{"compound": "SnICl", "space_group": "Pnma", "system": "electrons", "method": "r2SCAN + spin-orbit coupling", "absolute Seebeck coefficient S(T = 300 K) at doping level N = 1e+18 cm⁻³ [μV K⁻¹]": -523, "absolute Seebeck coefficient S(T = 300 K) at doping level N = 1e+19 cm⁻³ [μV K⁻¹]": -326, "absolute Seebeck coefficient S(T = 300 K) at doping level N = 1e+20 cm⁻³ [μV K⁻¹]": -143, "absolute Seebeck coefficient S(T = 300 K) at doping level N = 1e+21 cm⁻³ [μV K⁻¹]": -47}
{"compound": "Sr2PdSn2O8", "space_group": "C2/m", "method": "r2SCAN meta-GGA", "high-frequency dielectric constant ε∞": 4.17, "ε_ionic": 5.38, "refr. index": 2.04, "optical birefringence": 0.343, "normal-incidence reflectivity from ε∞": 0.117, "optical polarizability [Å³ per formula unit]": 23.1}
{"compound": "Rb2SnSi3O9", "space_group": "P63/m", "method": "r2SCAN meta-GGA", "high-frequency dielectric constant ε∞": 2.67, "ε_ionic": 3.98, "refr. index": 1.63, "optical birefringence": 0.009, "normal-incidence reflectivity from ε∞": 0.058, "optical polarizability [Å³ per formula unit]": 18.2}
{"compound": "ZrTe", "space_group": "P-6m2", "system": "electron transport", "method": "r2SCAN + spin-orbit coupling", "remark": "The undoped crystal's own electrons and holes change the coefficient by 10 μV/K or more up to 10²⁰ per cm³ at 300 K, up to 10²¹ at 600 K and up to 10²¹ at 900 K, and the second set's often at heavier doping and lower temperature too. Those values, of which some even have their sign reversed, hang on the overlap, and on giving electrons and holes the same relaxation time. r2SCAN can close a real gap. HSE06 gives these bands no gap", "(PF/τ)_max (300 K) [×10¹⁰ W/(m K² s)]": 14, "(PF/τ)_max (600 K) [×10¹⁰ W/(m K² s)]": 34, "(PF/τ)_max (900 K) [×10¹⁰ W/(m K² s)]": 47}
{"compound": "LiGaGeO4", "space_group": "R-3", "system": "at 300 K", "method": "r2SCAN meta-GGA", "force from third-order IFCs as % of that from second-order IFCs at classical thermal displacements": 16, "100 × τ_4ph⁻¹/τ_total⁻¹ for heat-carrying modes": 11, "percentage contribution of tunneling to thermal conductivity": 7}
{"compound": "SbSeI", "space_group": "Pnma", "method": "r2SCAN+rVV10 and r2SCAN", "conduction-band Fröhlich electron–phonon coupling constant": 1.46, "polaron binding energy E_pol (electron) [meV]": 21, "m*_pol (electron) [m0]": 0.44, "averaged LO-phonon energy ELO [meV]": 14}
{"compound": "SrCaMgP2", "space_group": "Cmc21", "method": "r2SCAN+rVV10 and r2SCAN", "wavenumber of the most intense infrared band [cm-1]": 234, "maximum IR mode intensity [km/mol]": 551, "total infrared intensity [km/mol]": 2641, "max. polar LO freq. [cm-1]": 394}
{"compound": "Bi2Te3", "space_group": "R3m", "system": "at 600 K", "method": "r2SCAN+rVV10", "frequency at 50% cumulative lattice thermal conductivity [cm-1]": 21, "frequency at 90% cumulative lattice thermal conductivity [cm-1]": 76}
{"compound": "Pb2O3", "space_group": "Cmcm", "system": "holes in the valence band", "method": "r2SCAN + spin-orbit coupling", "remark": "The undoped crystal's own electrons and holes change the coefficient by 10 μV/K or more up to 10¹⁸ per cm³ at 900 K, and the second set's often at heavier doping and lower temperature too. Those values hang on the gap, and on giving electrons and holes the same relaxation time. r2SCAN usually makes a gap too narrow. HSE06 gives these bands a gap of 1.86 eV", "absolute Seebeck coefficient S(T = 300 K) at doping level N = 1e+18 cm⁻³ [μV K⁻¹]": 660, "absolute Seebeck coefficient S(T = 300 K) at doping level N = 1e+19 cm⁻³ [μV K⁻¹]": 463, "absolute Seebeck coefficient S(T = 300 K) at doping level N = 1e+20 cm⁻³ [μV K⁻¹]": 276, "absolute Seebeck coefficient S(T = 300 K) at doping level N = 1e+21 cm⁻³ [μV K⁻¹]": 134}
{"compound": "BaMn3(PO4)3", "space_group": "Imma", "system": "at 600 K", "method": "r2SCAN+U", "Λ_median of heat-carrying phonons [nm]": 11, "thermal-conductivity-weighted median phonon group velocity [km/s]": 2.7, "median phonon scattering time for heat-carrying modes [ps]": 3.3}
{"compound": "BaCa2P2", "space_group": "P-3m1", "system": "at 300 K", "method": "r2SCAN+rVV10", "Λ_median of heat-carrying phonons [nm]": 46, "thermal-conductivity-weighted median phonon group velocity [km/s]": 2.5, "median phonon scattering time for heat-carrying modes [ps]": 16}
{"compound": "La3BiO6", "space_group": "R-3", "system": "electron transport", "method": "HSE06 + spin-orbit coupling", "remark": "The electrons are so heavy that they may hop rather than move in bands, which the calculation assumes", "absolute Seebeck coefficient S(T = 300 K) at doping level N = 1e+18 cm⁻³ [μV K⁻¹]": -746, "absolute Seebeck coefficient S(T = 300 K) at doping level N = 1e+19 cm⁻³ [μV K⁻¹]": -547, "absolute Seebeck coefficient S(T = 300 K) at doping level N = 1e+20 cm⁻³ [μV K⁻¹]": -348, "absolute Seebeck coefficient S(T = 300 K) at doping level N = 1e+21 cm⁻³ [μV K⁻¹]": -140}
{"compound": "SrMn(BO3)2", "space_group": "R-3", "method": "r2SCAN+U", "one-dimensional rms displacement of Sr atoms at 298 K [angstrom]": 0.085, "one-dimensional rms displacement of Mn atoms at 298 K [angstrom]": 0.060, "one-dimensional rms displacement of B atoms at 298 K [angstrom]": 0.071, "one-dimensional rms displacement of O atoms at 298 K [angstrom]": 0.083}
{"compound": "CaSnO3", "space_group": "Imma", "system": "holes", "method": "HSE06 + spin-orbit coupling", "absolute Seebeck coefficient S(T = 600 K) at doping level N = 1e+18 cm⁻³ [μV K⁻¹]": 790, "absolute Seebeck coefficient S(T = 600 K) at doping level N = 1e+19 cm⁻³ [μV K⁻¹]": 592, "absolute Seebeck coefficient S(T = 600 K) at doping level N = 1e+20 cm⁻³ [μV K⁻¹]": 396, "absolute Seebeck coefficient S(T = 600 K) at doping level N = 1e+21 cm⁻³ [μV K⁻¹]": 219}
{"compound": "GaAlVF6", "space_group": "P312", "system": "at 300 K", "method": "r2SCAN+U", "frequency at 50% cumulative lattice thermal conductivity [cm-1]": 94, "frequency at 90% cumulative lattice thermal conductivity [cm-1]": 263}
{"compound": "BaAsF", "space_group": "Cmcm", "method": "r2SCAN+rVV10", "Ba-projected mean phonon frequency [cm-1]": 98, "As-projected mean phonon frequency [cm-1]": 121, "F-projected mean phonon frequency [cm-1]": 224}
{"compound": "BaNb2O3(AsO4)2", "space_group": "R-3m", "system": "electrons", "method": "HSE06 + spin-orbit coupling", "absolute Seebeck coefficient S(T = 900 K) at doping level N = 1e+18 cm⁻³ [μV K⁻¹]": -711, "absolute Seebeck coefficient S(T = 900 K) at doping level N = 1e+19 cm⁻³ [μV K⁻¹]": -514, "absolute Seebeck coefficient S(T = 900 K) at doping level N = 1e+20 cm⁻³ [μV K⁻¹]": -324, "absolute Seebeck coefficient S(T = 900 K) at doping level N = 1e+21 cm⁻³ [μV K⁻¹]": -183}
{"compound": "RuBi4I2", "space_group": "I4/m", "system": "at 300 K", "method": "r2SCAN+rVV10", "median vg (heat carriers, highest-κ direction) [km/s]": 1.8, "median lifetime of phonons carrying heat along the best-conducting direction [ps]": 8.3}
{"compound": "Hg3BeS4", "space_group": "I-42m", "method": "r2SCAN meta-GGA", "largest thickness-shear coupling k² [%]": 9.3, "largest effective e31 of a substrate-clamped film [C/m2]": 0.75, "maximum thin-film energy harvesting figure of merit [GPa]": 3.2}
{"compound": "LiNb2O5", "space_group": "Cmcm", "method": "r2SCAN meta-GGA", "energy below which phonons contribute half of the electrical resistivity at 77 K [meV]": 21}
{"compound": "Ca2P2S6", "space_group": "P21/c", "method": "r2SCAN meta-GGA", "average on-site IFC (Ca) [N/m]": 56, "average on-site IFC (P) [N/m]": 398, "average on-site IFC (S) [N/m]": 149}
{"compound": "In4Sb3Se", "space_group": "I-42m", "method": "r2SCAN meta-GGA", "relative increase in electrical resistivity with temperature at 300 K [% per K]": 0.34, "resistivity ρ at T = 77 K [μΩ cm]": 15, "resistivity of a 8 nm nanowire along the most favorable of the three axes at 300 K [μΩ cm]": 95, "current-weighted electron mean free path at 300 K [nm]": 6.1, "Drude scattering time τ at 300 K [fs]": 8.9, "electronic thermal conductivity κe at 300 K estimated using the Wiedemann-Franz law [W/(m·K)]": 11}
{"compound": "PdSb2F12", "space_group": "P-1", "method": "r2SCAN and r2SCAN+rVV10", "high-frequency dielectric constant ε∞": 2.53, "ε_ionic": 1.99, "refr. index": 1.59, "optical birefringence": 0.137, "normal-incidence reflectivity from ε∞": 0.052, "optical polarizability [Å³ per formula unit]": 16.5}
{"compound": "1T-Gd2CCl2", "method": "r2SCAN+rVV10", "one-dimensional rms displacement of Gd atoms at 0 K [angstrom]": 0.033, "one-dimensional rms displacement of C atoms at 0 K [angstrom]": 0.064, "one-dimensional rms displacement of Cl atoms at 0 K [angstrom]": 0.054}
{"compound": "FeS2O6", "space_group": "P-1", "method": "r2SCAN+U and HSE06", "static dielectric constant": 5.9}
{"compound": "YAgTe2O8", "space_group": "I-4", "method": "r2SCAN meta-GGA", "vibrational Helmholtz free energy at 50 K [meV per atom]": 62, "vibrational Helmholtz free energy at 100 K [meV per atom]": 60, "vibrational Helmholtz free energy at 200 K [meV per atom]": 48, "vibrational Helmholtz free energy at 298 K [meV per atom]": 28, "vibrational Helmholtz free energy at 600 K [meV per atom]": -70, "vibrational Helmholtz free energy at 1000 K [meV per atom]": -255}
{"compound": "Cr3C2", "space_group": "Cmcm", "experimental value": "Cr3C2 (Pnma): bulk modulus = 319 GPa (polycrystal, ultrasonic interferometry)", "method": "r2SCAN meta-GGA", "slope of ω(P) for the highest-energy phonon [cm-1/GPa]": 2.0, "Gruneisen parameter of the highest phonon mode": 0.70, "minimum mode Grüneisen parameter for frequencies at or above 50 cm-1": -0.29, "bulk modulus (K) [GPa]": 234}
{"compound": "Ag2Cu2TiS4", "space_group": "I-42m", "method": "r2SCAN + spin-orbit coupling", "undoped conductivity σ along lattice vector a divided by scattering time τ at 900 K [×10¹⁸ per Ω m s]": 0.00030, "intrinsic c-axis conductivity per unit relaxation time (σc/τ) at T = 900 K [×10¹⁸ per Ω m s]": 0.00032}
{"compound": "LiBaPO4", "space_group": "P31c", "method": "r2SCAN meta-GGA", "calculated band gap Eg [eV]": 5.24}
{"compound": "Cu3AsSeS3", "space_group": "Cm", "system": "holes", "method": "r2SCAN + spin-orbit coupling", "remark": "The undoped crystal's own electrons and holes change the coefficient by 10 μV/K or more up to 10²⁰ per cm³ at 300 K, up to 10²¹ at 600 K and up to 10²¹ at 900 K, and the second set's often at heavier doping and lower temperature too. Those values hang on the overlap, and on giving electrons and holes the same relaxation time. r2SCAN can close a real gap. HSE06 gives these bands a gap of 0.39 eV", "absolute Seebeck coefficient S(T = 900 K) at doping level N = 1e+18 cm⁻³ [μV K⁻¹]": 51, "absolute Seebeck coefficient S(T = 900 K) at doping level N = 1e+19 cm⁻³ [μV K⁻¹]": 52, "absolute Seebeck coefficient S(T = 900 K) at doping level N = 1e+20 cm⁻³ [μV K⁻¹]": 66, "absolute Seebeck coefficient S(T = 900 K) at doping level N = 1e+21 cm⁻³ [μV K⁻¹]": 113}
{"compound": "MnPSe3", "space_group": "C2/m", "system": "at 300 K", "experimental value": "MnPSe3 (R-3): thermal conductivity = 7 W/(m K) (single crystal, in the basal plane, 295 K, steady-state heater and two thermocouples)", "method": "r2SCAN+rVV10", "lattice thermal conductivity along the a axis [W/(m·K)]": 4.8, "b-direction phonon thermal conductivity kph [W/(m·K)]": 4.5, "c-axis phonon thermal conductivity kph [W/(m·K)]": 1.6}
{"compound": "α-Y2Si2O7", "method": "r2SCAN meta-GGA", "relative change in cell parameter a (%) for a relative volume change of 1%": 0.29, "axial strain εb (%) at a volume strain of 1%": 0.33, "percent change in lattice parameter c per 1% change in volume": 0.38}